| Crystal | Space group | Case | experiment | Theory | Result |
|---|---|---|---|---|---|
| spinel Ni₂GeO₄ | - | gap: HSE06, wavelength: 205, period: 100, width: 30, height: 150 | - | r2SCAN+U with the gap of HSE06, with independent particles | film's refractive index n at 205 nm 2.28; film's extinction coefficient k at 205 nm 0.87 |
| Mg₁₁Ba₆F₃₄ | P1̄ | - | volume = 13.25 Å³/atom (diffraction) | DFT-r2SCAN | volume 13 Å³/atom |
| LaSbTe | P4/nmm | - | - | r2SCAN, intrinsic part, bands filled at 300 K | spin Hall conductivity in r2SCAN with the spin along its own flow 62 ħ/e S/cm; spin Hall conductivity in r2SCAN 11 ħ/e S/cm |
| MoGaO₄ | I4₁md | - | - | r2SCAN+U, with HSE06's ε∞ | highest vibration at Γ, with the longitudinal shift 842 cm⁻¹ |